| Compound | Symmetry | Case | Method | Remark | Result | measured |
|---|---|---|---|---|---|---|
| CaFeOSe | Cmc21 | - | r²SCAN linear response | - | energy width of the spin-wave dispersion from a linear-response (LR) calculation 85 meV; Curie-Weiss temperature from linear response -422 K; magnon velocity from linear response 29.9 km s⁻¹; mean-field Néel temperature T_N from linear-response theory 557 K | - |
| lithium calcium zirconium nitride Li<sub>5</sub>Ca<sub>2</sub>Zr<sub>3</sub>N<sub>7</sub> | R3m, rhombohedral | - | r2SCAN | - | computed E<sub>g</sub> 0.5 eV | - |
| CsLuS2 | R-3m | - | r²SCANh | - | net spin moment 0.0 μB per atom | - |
| K<sub>2</sub>O<sub>3</sub>(ClO<sub>4</sub>) | Pmn2<sub>1</sub>, orthorhombic | - | r2SCAN | - | formation enthalpy -0.7 eV per atom | - |
| CsFeOSe | P41 | - | r2SCAN | - | formation enthalpy -1.3 eV per atom | - |
| indium chromium fluoride InCrF<sub>3</sub> | P4/mmm, tetragonal | - | r²SCAN+U | - | V/N 15 Å³ per atom | - |
| LiBO2 | P41212 | - | HSE06 | - | computed minimum direct band gap 9.61 eV | LiBO2 (P21/c): optical gap = 7.56 eV (vacuum-UV transmission cutoff) |
| barium titanium tin oxide Ba<sub>2</sub>TiSnO<sub>6</sub> | Fm-3m, cubic | - | DD-RSH-CAM with spin-orbit coupling | - | computed E<sub>g</sub> 5.7 eV | - |
| La2Os2Be5I | P-3m1 | - | r²SCAN+rVV10 | - | net spin moment 0.0 μB per atom | - |
| aluminum vanadium oxide AlV<sub>2</sub>O<sub>5</sub> | Fdd2, orthorhombic | - | a study of an altermagnet's splitting in HSE06 (with r²SCAN+U's k-mesh correction) | from a coarse k-mesh | HSE06 mean altermagnetic band splitting 0.293 eV | - |
| FeBrCl2 | Pnnm | - | r²SCAN+U+rVV10 | - | mass per unit volume 3.75 g cm⁻³; energy relative to competing phases 52 meV per atom | - |
| lanthanum ruthenium germanide LaRuGe<sub>3</sub> | I4mm, tetragonal | - | r2SCAN | - | mass per unit volume 7.63 g cm⁻³; energy relative to competing phases -41 meV per atom; cohesive energy (E<sub>coh</sub>) 5.03 eV per atom; density of states at the Fermi level 0.39 per eV per atom | - |
| Cs<sub>6</sub>OTeBr<sub>2</sub> | R3, rhombohedral | - | r²SCAN+rVV10 | - | V/N 45 Å³ per atom | - |
| Sm4Tl3Si2 | Cmmm | - | the free ion's multiplets | - | 300 K effective moment of the f-block ion in the free-ion limit 1.6 μB | - |
| Ba<sub>3</sub>In<sub>2</sub>O<sub>4</sub>Te<sub>2</sub> | Amm2, orthorhombic | - | r²SCAN+rVV10 | - | mass per unit volume 5.74 g cm⁻³; energy relative to competing phases 191 meV per atom; cohesive energy (E<sub>coh</sub>) 4.59 eV per atom | - |
| Li13Cr5O18 | C2 | - | r²SCAN+U+rVV10 | - | computed E<sub>g</sub> 0.7 eV | - |
| cesium silver zirconium telluride Cs<sub>2</sub>Ag<sub>2</sub>ZrTe<sub>4</sub> | P4<sub>2</sub>/mcm, tetragonal | - | r2SCAN | - | V/N 38 Å³ per atom | Cs2Ag2ZrTe4 (C222): volume = 35.74 Å³/atom (diffraction) |
| strontium gold germanide SrAuGe<sub>3</sub> | I4mm, tetragonal | - | r2SCAN | - | mass per unit volume 7.69 g cm⁻³; energy relative to competing phases 47 meV per atom; cohesive energy (E<sub>coh</sub>) 3.78 eV per atom; density of states at the Fermi level 0.25 per eV per atom | - |
| Rb2S2 | P-62m | - | HSE06 | - | computed minimum direct band gap 2.82 eV | - |
| cesium silver iodide Cs<sub>4</sub>AgI<sub>3</sub> | Pm-3m, cubic | - | r²SCAN+rVV10 | - | mass per unit volume 3.80 g cm⁻³; cohesive energy (E<sub>coh</sub>) 2.59 eV per atom | - |
| chromium ruthenium carbide Cr<sub>2</sub>Ru<sub>2</sub>C | P-3m1, trigonal | nonmagnetic calculation | r2SCAN | - | K<sub>0</sub> 306 GPa | - |
| lithium platinum iodide Li<sub>2</sub>PtI<sub>6</sub> | R-3, rhombohedral | - | r²SCAN+rVV10 | - | mass per unit volume 5.65 g cm⁻³; energy relative to competing phases -24 meV per atom; cohesive energy (E<sub>coh</sub>) 2.73 eV per atom | - |
| BaCdZnP2 | P3m1 | - | r²SCAN+rVV10 | - | net spin moment 0.0 μB per atom | - |
| WSeICl<sub>2</sub> | Immm, orthorhombic | - | HSE06 | - | computed E<sub>g</sub> 1.8 eV | - |
| Pd<sub>2</sub>CoGa intermetallic | I4/mmm, tetragonal | - | r2SCAN | - | computed E<sub>g</sub> 0.0 eV | - |
| barium manganese cobalt arsenide Ba<sub>2</sub>Mn<sub>3</sub>CoAs<sub>4</sub> | P4<sub>2</sub>/nnm, tetragonal | - | r2SCAN | - | formation enthalpy -0.9 eV per atom | - |
| KMoF4 | P21 | - | r2SCAN | - | formation enthalpy -2.8 eV per atom | - |
| La5B2N6 | C2/m | - | PBE | - | formation enthalpy -1.3 eV per atom | - |
| Sr2Ca2Fe4O9 | I4/mmm | - | r2SCAN | - | V/N 13 Å³ per atom | - |
| Cs5AuSn4 | P-4m2 | - | r2SCAN | - | mass per unit volume 4.10 g cm⁻³; energy relative to competing phases 114 meV per atom; cohesive energy (E<sub>coh</sub>) 2.27 eV per atom | - |
| YScAl2O6 | C2/c | - | PBE | - | formation enthalpy -3.3 eV per atom | - |
| SbBO<sub>3</sub> | R3c, rhombohedral | - | r2SCAN | - | formation enthalpy -1.9 eV per atom | - |